Nb7Ti2 (C2/m, #12), at 2 GPa / r2SCAN+SOC / N(E) within ~0.2 eV of E_F 1.450 states/eV per atom
NiPtNb2 (P21/m, #11) / r2SCAN meta-GGA / average volume per atom 15.3 A^3/atom
AgNbO3 (C2/m) / DFT (PBEsol) / calculated smallest valence-to-conduction band gap at the same k-point 1.904 eV [lab value: AgNbO3 (Pbcm): optical gap = 2.8 eV (roughly, at an unstated temperature, by optical absorption, on a polycrystal)]
Rh5PtNi4 (P3m1) / r2SCAN meta-GGA (remark: doubtful) / average volume per atom 13.0 A^3/atom
GaAg2Ca3 (P4/mmm, #123), +1% biaxial strain in the (100) plane / DFT (PBEsol) / average volume per atom 24.3 A^3/atom
Ni5Rh3 (Cmmm, #65) / MACE-MPA-0 (machine-learned potential) / average volume per atom 12.3 A^3/atom
NpAlGa (P3m1) / DFT (PBEsol) / N(E) within ~0.4 eV of E_F 1.574 states/eV per atom / spin polarization near the Fermi level 39.45 % / maximum spin magnetic moment on a single atom 3.186 Bohr magnetons / ΔE relative to the P6/mmm ordered structure (20% unlike pairs) -2.453 meV atom⁻¹
Al8P7As (Fmm2, #42) / PET-OMAD-S+D3(BJ) (machine-learned potential) / Debye temperature Θ_D from the average sound velocity 485.8 K
Au2Pd2AgNi (P3m1, #156), on the lattice of NiAgPd2In2 / WC / N(E) within ~0.2 eV of E_F 1.066 states/eV per atom / spin polarization near the Fermi level -56.88 % / maximum spin magnetic moment on a single atom 0.449 Bohr magnetons
AlSc3Mg2O8 (R-3m, #166) / rigid-ion Morse (force field) / frequency of the lowest Γ-point optical mode (negative values denote imaginary frequencies) 181.0 1/cm
Pt7Co (Fm-3m, #225), spins ferromagnetic / DFT (PBEsol) / a-axis lattice constant 7.756 Å / ρ_calc 20.28 g/cm3 / average nearest-neighbor distance ⟨d_NN⟩ 2.742 Å
SnSeO (P31, #144), +1% biaxial strain in the (0001) plane, other dimensions held / DFT (PBEsol) / direction-averaged hole mass m_h (harmonic mean) 1.367 m_0 / elastic strain energy 0.381 meV atom⁻¹ / average in-plane stress (tensile positive) 0.401 GPa
Sr4SbPBr2 (P21/m, #11) / vdW-DF3-opt2 / calculated smallest valence-to-conduction band gap at the same k-point 0.839 eV
CuCa2LiO4 (P4/mmm, #123) / vdW-DF2 / calculated E_g 0.00 eV
Nb3Si5C8 (P3m1, #156) / PET-OMAD-S (machine-learned potential) / frequency of the lowest Γ-point optical mode (negative values denote imaginary frequencies) 33.66 1/cm
Zn2PbSrCl8 (I-4, #82) / DFT-LDA / effective mass of electrons 1.05 m_0
Bi2LuY (P4/mmm, #123), on the lattice of YUBi2 / DFT-LDA / calculated E_g 0.00 eV
RhLi5O4 (C2/m, #12) / HSE12s / maximum spin magnetic moment on a single atom 1.590 Bohr magnetons
Pb2Mg6Se4Te3S (Fmm2), -3% biaxial strain in the (001) plane / CHGNet 0.3.0 (machine-learned potential) / average volume per atom 31.3 A^3/atom
La6In2C (Fm-3m), at 6 GPa / r2SCAN meta-GGA / N(E) within ~0.2 eV of E_F 0.891 states/eV per atom
PbPd5As (P4/mmm, #123) / HSEsol / N(E) within ~0.2 eV of E_F 0.298 states/eV per atom
Co2BaSi (P63/mmc, #194) / optB86b-vdW+SOC / N(E) within ~0.2 eV of E_F 1.283 states/eV per atom / maximum spin magnetic moment on a single atom 0.775 Bohr magnetons / maximum absolute site-resolved orbital moment m_orb 0.031 Bohr magnetons
Sc2GeO4 (Fd-3m, #227), at 4 GPa / HSE06 hybrid DFT / calculated E_g 3.15 eV
B5Al3PSb7 (Pmm2) / HSE06 hybrid DFT (remark: doubtful) / calculated smallest valence-to-conduction band gap at the same k-point 0.356 eV
BiAgSrBa (F-43m, #216), -1% biaxial strain in the (111) plane / r2SCAN meta-GGA / a-axis lattice constant 8.202 Å / ρ_calc 6.524 g/cm3 / average nearest-neighbor distance ⟨d_NN⟩ 3.533 Å / shortest Sr–neighbor distance in the first coordination shell 3.527 Å / longest Sr–neighbour distance in the first coordination sphere 3.625 Å / out-of-plane strain ε_⊥ for the (111) orientation 0.868 %
Ir4FeMg2Ge3 (P-4m2, #115) / PET-OMat-S (machine-learned potential) (remark: without LO-TO splitting) / highest Γ-point phonon frequency 294 1/cm
Ta3WB3 (R3m) / TASK / N(E) within ~0.2 eV of E_F 0.354 states/eV per atom
NiCo2HfO6 (R3), +2.4% biaxial strain in the (0001) plane / HISS / direction-averaged hole mass m_h (harmonic mean) 6.392 m_0 / maximum spin magnetic moment on a single atom 1.754 Bohr magnetons
AgPd8 (I4/mmm, #139) / SevenNet-l3i5 (machine-learned potential) / average volume per atom 15.8 A^3/atom
C15 Co2Y, +1.6% biaxial strain in the (111) plane / DFT (PBEsol) / N(E) within ~0.2 eV of E_F 1.299 states/eV per atom / spin polarization near the Fermi level -50.71 % / maximum spin magnetic moment on a single atom 1.150 Bohr magnetons / elastic strain energy 3.468 meV atom⁻¹ / average in-plane stress (tensile positive) 2.423 GPa
Sn4NbS8Se2 (C2/m, #12) / r2SCAN+D3(BJ) / average of the 6 shortest interatomic distances from the Nb site 2.535 Å
LuY7C3N (R3m, #160), at 4.5 GPa / r2SCAN meta-GGA / average volume per atom 21.0 A^3/atom